[vdW-DF-cx] beta-CoAl, sheared by +1.2% between the [110] and [001] axes (remark: without LO-TO splitting): top optical phonon = 348 cm⁻¹
[PBEsol] orthorhombic AlCoRhNi in Pmmm (remark: without LO-TO splitting): top optical phonon = 343 cm⁻¹
[MACE-MPA-0 (machine-learned potential)] rhombohedral Mg2TiNbO6 in R3 (remark: without LO-TO splitting): top optical phonon = 576 cm⁻¹
[PBEsol] C49 ZrSi2, at p = 6 GPa (remark: without LO-TO splitting): top optical phonon = 468 cm⁻¹
[HSE06] rhombohedral Sr2IrCu in R3m (remark: without LO-TO splitting): top optical phonon = 210 cm⁻¹
[r²SCAN+D3(BJ)] hexagonal ordered W0.5Mo0.5S2 in P-6m2, [11-20] axis strained uniaxially by -2% (remark: without LO-TO splitting): top optical phonon = 478 cm⁻¹
[GFN1-xTB (tight binding)] tetragonal V4TiC4 in I4/m (remark: without LO-TO splitting): top optical phonon = 542 cm⁻¹
[PBEsol] Ag2HgSiTe4 in I-42m (remark: without LO-TO splitting): top optical phonon = 339 cm⁻¹
[r2SCAN] Al2RuPd in Fm-3m, on the lattice of Hf2RuPd (remark: without LO-TO splitting): top optical phonon = 181 cm⁻¹
[PBEsol] trigonal Hf2C in P-3m1, keeping the Ta2C lattice (remark: without LO-TO splitting): top optical phonon = 649 cm⁻¹
[SevenNet-0 (machine-learned potential)] Ti2GeO in R-3m (remark: without LO-TO splitting): top optical phonon = 342 cm⁻¹
[PBEsol] gahnite (ZnAl2O4), -1% (001) biaxial strain (remark: without LO-TO splitting): top optical phonon = 763 cm⁻¹ [experiment: unstrained ZnAl2O4 (Fd-3m): highest zone-centre phonon 758 cm⁻¹ (single crystal, Raman)]
[HSE06] monoclinic TaWGe2 in Pm (remark: without LO-TO splitting): top optical phonon = 276 cm⁻¹
[PBEsol] cubic MnCoNiTl in F-43m, keeping the MnCoNiSn lattice (remark: without LO-TO splitting): top optical phonon = 242 cm⁻¹
[rVV10] monoclinic SrOBr in C2/m, at p = 1.5 GPa (remark: without LO-TO splitting): top optical phonon = 764 cm⁻¹
[HSE06] hexagonal HfGe2 in P6222 (remark: without LO-TO splitting): top optical phonon = 224 cm⁻¹
[EAM (force field)] tetragonal FePdCu2 in P4mm, [100] axis strained uniaxially by -2% (remark: without LO-TO splitting): top optical phonon = 261 cm⁻¹
[PBEsol] MnGaSi in I4/mmm, +2% biaxial strain in the (001) plane, other dimensions held (remark: without LO-TO splitting): top optical phonon = 445 cm⁻¹
[r2SCAN] monoclinic Cs2ThPbSeS3 in Pm (remark: without LO-TO splitting): top optical phonon = 272 cm⁻¹
[r2SCAN] Na2MgSnSe4 in I-4 (remark: without LO-TO splitting): top optical phonon = 296 cm⁻¹
[PET-OMat-S (machine-learned potential)] rhombohedral Lu2N in R-3m, keeping the Sc2N lattice (remark: without LO-TO splitting): top optical phonon = 478 cm⁻¹
[r²SCAN+D3(BJ)-ATM] ilmenite LiNbO3 (remark: without LO-TO splitting): top optical phonon = 792 cm⁻¹ [experiment: highest zone-centre phonon 738 cm⁻¹ (powder, Raman scattering)]
[r2SCAN] rhombohedral Pb3Zn2S2Se3 in R3m (remark: without LO-TO splitting): top optical phonon = 254 cm⁻¹
[PBEsol] tetragonal Pb2C in I-4m2 (remark: without LO-TO splitting): top optical phonon = 514 cm⁻¹